Computed values

Q: What does r2SCAN give for Ti2SiGeO8 in Imm2, No. 44 ((001) plane strained biaxially by -1%)?
A: The cell volume per atom is 9.4 Å³/atom.

Q: What does PBEsol give for Hf2VN3 in P-3m1, No. 164 ((11-20) plane strained biaxially by -2.4%)?
A: The DOS near EF (about ±0.4 eV) is 0.453 states/eV per atom, the strain energy is 17.15 meV/atom and the mean biaxial stress (tension positive) is -11.69 GPa.

Q: What does PBE give for Pb4S3Se in I4/mmm, No. 139 (remark: doubtful: the gap is so narrow that the bands may be inverted)?
A: The average electron effective mass is 0.15 m0.

Task: estimate the PBE+D3 result for CuCdS2 in C2/m.
Answer: DOS near EF (about ±0.2 eV) 0.347 states/eV per atom and Fermi velocity averaged over the Fermi surface 5.226 10⁵ m/s

Q: What does HSE06@PBE give for Al4TeSe2S in P3, No. 143 ((0001) plane strained biaxially by -1%)?
A: The calculated lowest direct bandgap is 1.866 eV.

Task: estimate the r2SCAN result for face-centered cubic gold (at 4 GPa).
Answer: calculated E_gap 0.00 eV
When Au (Fm-3m) at ambient pressure is measured, the band gap is 0 eV (a metal, no gap).

Task: estimate the PBEsol result for cubic perovskite SrTaO3 in Pm-3m, No. 221.
Answer: cell volume per atom 13.0 Å³/atom

Task: estimate the PBE+D3(BJ) result for SrSnS3 in Pnma (+4.5% uniaxial strain along [100]).
Answer: cell volume per atom 23.1 Å³/atom

Q: What does PBEsol give for a two-dimensional (2D) nanosheet of NbMo2ReS8?
A: The ionization potential is 5.65 eV.

Task: estimate the SCAN result for Pb2ZrTiO6 in Pmm2 (-1.5% biaxial strain in the (001) plane) (remark: doubtful).
Answer: direction-averaged hole mass mh (harmonic mean) 0.521 m0

Task: estimate the PBEsol result for YRu3Si2 in P6/mmm, No. 191 ((0001) plane strained biaxially by -1%).
Answer: strain along the (0001) plane normal 1.087 %

Q: What does PET-OMat-S (machine-learned potential) give for In2GaBN4 in Cm, No. 8?
A: The cell volume per atom is 12.1 Å³/atom.

Task: estimate the rev-vdW-DF2 result for WHf2ReS5Se3 in Pm.
Answer: DOS near EF (about ±0.4 eV) 0.411 states/eV per atom

Q: What does PET-OMAD-S (machine-learned potential) give for NbW3O8 in Cmmm, No. 65 (under uniaxial strain of +1.5% in the [001] direction) (remark: doubtful: the cells may differ in a second way, such as a distortion that only some of them made, so their differences needn't come from the stated change)?
A: The strain energy is 23.24 meV/atom and the axial stress under uniaxial loading (tensile positive) is 5.446 GPa.

Task: estimate the PBE result for LaF3 in Pnma (-0.5% uniaxial strain along [100]) (remark: doubtful).
Answer: direction-averaged hole mass mh (harmonic mean) 7.602 m0

Q: What does MACE-MPA-0 (machine-learned potential) give for niobium diarsenide in I4/mmm, No. 139?
A: The elastic modulus C44 is 72.09 GPa, the VRH Poisson's ratio is 0.279, the longitudinal wave speed cL in a polycrystal is 6.037 km s⁻¹, the S-wave velocity of the polycrystalline material is 3.344 km s⁻¹ and the θD from elastic constants is 431.9 K.

Task: estimate the LDA result for a sheet of Zr2SnPtS8 (on the lattice of Zr2SnPtSe8).
Answer: mean distance to the closest neighbouring atom 2.455 Å, thickness between the outermost atoms 2.839 Å and mean bond length between the S site and its 3 nearest neighbours 2.529 Å

Task: estimate the HSE06 result for SnSi5C6 in P3m1, No. 156.
Answer: calculated lowest direct bandgap 3.368 eV

Task: estimate the r2SCAN result for Na6SbBi in P-6m2 (+0.5% uniaxial strain along [1-100]).
Answer: cell volume per atom 30.0 Å³/atom

Task: estimate the PBE result for W3TeO12 in Pmmm, No. 47 (remark: doubtful).
Answer: direction-averaged hole mass mh (harmonic mean) 1.586 m0

Task: estimate the r2SCAN+rVV10 result for boron arsenide in P63/mmc, No. 194 ((0001) plane strained biaxially by -0.5%).
Answer: unit-cell parameter a 3.351 Å, c 7.511 Å, theoretical density 3.898 g/cm3, mean distance to the closest neighbouring atom 1.935 Å, shortest center-to-vertex distance in the B coordination polyhedron 1.935 Å and maximum first-shell B–neighbour separation r_max 1.935 Å
In the lab, unstrained BAs (zincblende, F-43m) shows a density of 5.22 g/cm³ (300 K).

Task: estimate the PBEsol result for NaMg14V in P-6m2, No. 187.
Answer: unit-cell parameter a 6.338 Å, c 10.24 Å, theoretical density 1.930 g/cm3, mean distance to the closest neighbouring atom 3.078 Å, shortest center-to-vertex distance in the Mg coordination polyhedron 3.035 Å and maximum first-shell Mg–neighbour separation r_max 3.247 Å

Task: estimate the PBEsol result for ScTiBiAlO6 in R3 (-0.8% biaxial strain in the (0001) plane) (remark: doubtful: the cells may differ in a second way, such as a distortion that only some of them made, so their differences needn't come from the stated change).
Answer: magnetic moment 0.07 μ_B/atom

Q: What does PBEsol give for TaWC2 in C2/m, No. 12 ((001) plane strained biaxially by -1.5%)?
A: The maximum first-shell W–neighbour separation r_max is 2.289 Å and the strain along the (001) plane normal is 1.194 %.

Q: What does PBEsol give for Ag5In3Bi4 in Pmm2, No. 25 (with the lattice vectors of Ag5In3Sb4)?
A: The DOS near EF (about ±0.4 eV) is 0.374 states/eV per atom.

Task: estimate the r2SCAN result for Si4CSn3 in Pm (at 0.5 GPa) (remark: doubtful: the k-mesh, or the interpolation on it, may be too coarse).
Answer: DOS near EF (about ±0.2 eV) 0.184 states/eV per atom

Q: What does MACE-MPA-0 (machine-learned potential) give for Al4PAs2Sb in Pmm2 (remark: without LO-TO splitting)?
A: The maximum zone-center phonon frequency (no LO-TO splitting) is 383 cm-1.

Q: What does MACE-MPA-0 (machine-learned potential) give for LaYSc2O6 in P-3m1 (-0.5% biaxial strain in the (0001) plane)?
A: The cell volume per atom is 14.5 Å³/atom.

Task: estimate the r2SCAN result for SrSi6N8 in Imm2, No. 44 (under uniaxial strain of -3% in the [001] direction).
Answer: maximum first-shell Si–neighbour separation r_max 1.757 Å and average lateral strain 0.571 %

Q: What does revPBE+D3(BJ) give for SrSbBr in Fmmm?
A: The DOS near EF (about ±0.2 eV) is 0.511 states/eV per atom.

Task: estimate the rev-vdW-DF2 result for CdPbSe2 in P4mm.
Answer: cell volume per atom 27.6 Å³/atom

Q: What does PBEsol give for PbSiCSn in P3m1 (remark: doubtful: it includes the strain energy of another functional's geometry)?
A: The formation enthalpy is 0.64 eV atom⁻¹.